C12H6N2S4 (P21/c): calculated and measured properties

### Volume
| source | value | notes |
|---|---|---|
| r²SCAN+rVV10 | 12.42 Å³/atom | calculated |
| lab | 12.81 Å³/atom | 293 K, diffraction |